Simulation summary

Crystal, Symmetry, System, experimental value, Functional, Remark, Result
Pt₃Cd₃Ge₂, Pmm2, -, -, PBEsol, -, volume per atom 18.0 Å^3/atom
Ti₂PdNiSi₄, Pm, at 3 GPa, -, WC, -, DOS within ~0.2 eV of EF 0.440 states/eV per atom
MoReS₄, P6̄m2, -, -, PW91, doubtful: it includes the strain energy of another functional's geometry, formation energy from the elements -0.58 eV per atom
MoTe₂, -, free-standing 2D crystal, -, PBE, -, electron affinity χ 3.79 eV
Be₂Zn₂STe₃, Cm, +1% (001) biaxial strain, -, AM05, -, E_strained − E_unstrained 1.369 meV per atom; average of the two in-plane principal stresses (tension taken as positive) 0.951 GPa
SrMnO₃, C222₁, +1.5% (001) biaxial strain, "unstrained SrMnO3 (4-layer polytype, C2221): ordered moment 2.27 μB (for Mn, neutron powder diffraction)", PBEsol, not the ground state, largest on-site spin moment 2.662 Bohr magnetons; E_strained − E_unstrained 3.969 meV per atom; average of the two in-plane principal stresses (tension taken as positive) 3.835 GPa
CoPd₃GeSi₃, Pm, +1% (001) biaxial strain, -, LDA, -, DOS within ~0.2 eV of EF 0.279 states/eV per atom; E_strained − E_unstrained 2.102 meV per atom; average of the two in-plane principal stresses (tension taken as positive) 2.465 GPa
EuPd2Ge2, P4/nmm, -, -, PW91, -, net magnetic moment μ 1.38 μ_B/atom
InScO3, P63/mmc, -, -, rev-vdW-DF2, doubtful, harmonic average of the effective mass of holes over crystal directions 0.697 m₀
WMo₃S₄Se₄, Pm, -2% (001) biaxial strain, -, GFN1-xTB (tight binding), doubtful: it relaxed to a cell whose proportions differ from the given one's by over 8%, volume per atom 17.9 Å^3/atom
Ga₂BiBr, R3m, -, -, rev-vdW-DF2, -, calculated E_gap 0.55 eV
InGaSe3, -, "sheet, -2% uniaxial strain in its plane, at right angles to a shortest lattice vector", -, LDA, doubtful, ionization potential 6.30 eV
GaAl₂PAs₂, P3m1, +0.75% uniaxial deformation along [0001], -, PBE, -, lowest zone-centre optic mode frequency (negative when imaginary) 64.05 1/cm
AlTaO₄, P4̄m2, -, -, HSEsol, -, calculated E_gap 4.48 eV
InGa2PBi2, I-4m2, "+2% uniaxial strain along [100], other dimensions held", -, LDA, -, DOS within ~0.2 eV of EF 0.152 states/eV per atom
trigonal GeSb₄Te₇, -, +2.4% (0001) biaxial strain, -, rev-vdW-DF2, -, E_strained − E_unstrained 7.549 meV per atom; average of the two in-plane principal stresses (tension taken as positive) 1.493 GPa
ordered Ga₀.₈₇₅Al₀.₁₂₅P, P3m1, -3% (0001) biaxial strain, -, PBEsol, -, volume per atom 19.2 Å^3/atom
Ca2ZrPbO6, P4/mmm, -, -, PBE, -, volume per atom 14.9 Å^3/atom
wurtzite Si₀.₅Ge₀.₅, P6₃mc, -1.6% (0001) biaxial strain, -, HSE06@PBE, -, calculated smallest direct gap 1.387 eV
Y₂Sc₃Al₂N₇, R3m, +0.5% (0001) biaxial strain, -, PBEsol, -, εzz (z normal to the (0001) plane) -0.217 %
K₄ZnP₂, R3̄m, sheared by +4.5% between the [0001] and [11̄00] axes, -, PBE, -, E_strained − E_unstrained 1.157 meV per atom; stress in shear 0.240 GPa
HfZr2N3, P2/m, -, -, PBEsol, doubtful: it includes the strain energy of another functional's geometry, formation energy from the elements -1.97 eV per atom
Hg₃SSeTe, P3m1, -0.8% (0001) biaxial strain, -, PET-OMat-S (machine-learned potential), -, E_strained − E_unstrained 0.944 meV per atom; average of the two in-plane principal stresses (tension taken as positive) -0.578 GPa
NbGe₂Sb, R3m, -, -, MACE-MPA-0 (machine-learned potential), -, lowest zone-centre optic mode frequency (negative when imaginary) 70.65 1/cm
CrNiAs, P6̄2m, -0.75% uniaxial deformation along [112̄0], -, MACE-MPA-0 (machine-learned potential), -, "E_strained − E_unstrained 0.403 meV per atom; uniaxial stress (+ tensile, − compressive) -1.288 GPa"
CoSe, P6₃/mmc, at 4 GPa, CoSe (P63/mmc) at ambient pressure: volume 15.12 Å³/atom (diffraction), r2SCAN, -, volume per atom 14.1 Å^3/atom
BaSrHf₂O₆, Fm3̄m, "(001) plane strained biaxially by -3.6%, remaining dimensions unchanged", -, WC, -, calculated smallest direct gap 3.549 eV
B1 LaN, -, -, "Debye temperature 300 K (B1, calorimetric, computed per mole of metal atoms only, low-temperature specific heat)", PBE, -, isotropic aggregate VP 5.597 km s⁻¹; transverse wave speed cT in a polycrystalline solid 3.152 km s⁻¹; Debye temperature (elastic) 393.4 K
MnO₂, Pnnm, -, -, LDA+U, not the ground state; doubtful: it includes the strain energy of another functional's geometry, energy relative to the Pnma phase -3.28 meV per atom
WC-type NbN, P6̄m2, +0.5% uniaxial deformation along [0001], -, MACE-MPA-0 (machine-learned potential), -, lowest zone-centre optic mode frequency (negative when imaginary) 520.5 1/cm
CuPt-ordered InP₀.₅As₀.₅, -, +1.5% (0001) biaxial strain, -, PET-OMAD-S+D3(BJ) (machine-learned potential), -, volume per atom 26.5 Å^3/atom
Sr₂InMnO₅F, Pmmm, -, -, PBE, not the ground state; doubtful, DOS within ~0.2 eV of EF 0.150 states/eV per atom; electron spin polarization in an energy window around EF 92.78 %